Formula	Space group	Case	Method	Remark	Result	experiment
InAl4N2P3	R3m	+1% isotropic strain within the (10-10) plane	r²SCAN	-	lattice constant a 3.638 Å; lattice constant c 45.31 Å; density 3.268 g/cm³; mean distance to the nearest neighbour 2.111 Å; shortest distance from N to its first shell of neighbours 1.881 Å; longest distance from N to its first shell of neighbours 1.894 Å	-
YSc6InN8	Cmmm	-	HSE	-	lattice constant a 6.444 Å; lattice constant b 9.148 Å; lattice constant c 6.447 Å; density 5.116 g/cm³; mean distance to the nearest neighbour 2.245 Å	-
indium(I) selenide	P-3m1	-	r²SCAN	doubtful	lattice constant a 4.138 Å	-
In6NP4As	R3	-	r²SCAN	-	lattice constant a 7.066 Å; lattice constant c 20.05 Å; density 5.183 g/cm³; mean distance to the nearest neighbour 2.402 Å; shortest distance from P to its first shell of neighbours 2.511 Å; longest distance from P to its first shell of neighbours 2.576 Å	-
Sr4TeSe3	R-3m	-	r²SCAN	-	lattice constant a 4.508 Å; lattice constant c 44.29 Å; density 4.569 g/cm³; mean distance to the nearest neighbour 3.174 Å	-
CdPbF6	R-3	-	r²SCAN	doubtful	lattice constant a 5.311 Å; lattice constant c 15.33 Å	-
zirconium disilicide	Cmcm	-	r²SCAN	-	lattice constant a 3.690 Å; lattice constant b 14.86 Å; lattice constant c 3.665 Å; density 4.871 g/cm³; mean distance to the nearest neighbour 2.571 Å	a = 3.698, b = 14.761, c = 3.665 Å (X-ray powder diffraction, on the paper's own axes), density 4.9 g/cm³ (300 K)
Li2Ba2ZrS5	C2/m	-	r²SCAN	-	lattice constant a 13.66 Å; lattice constant b 4.028 Å; lattice constant c 9.700 Å; density 3.819 g/cm³; mean distance to the nearest neighbour 2.551 Å; β of the conventional cell 118.3 °	-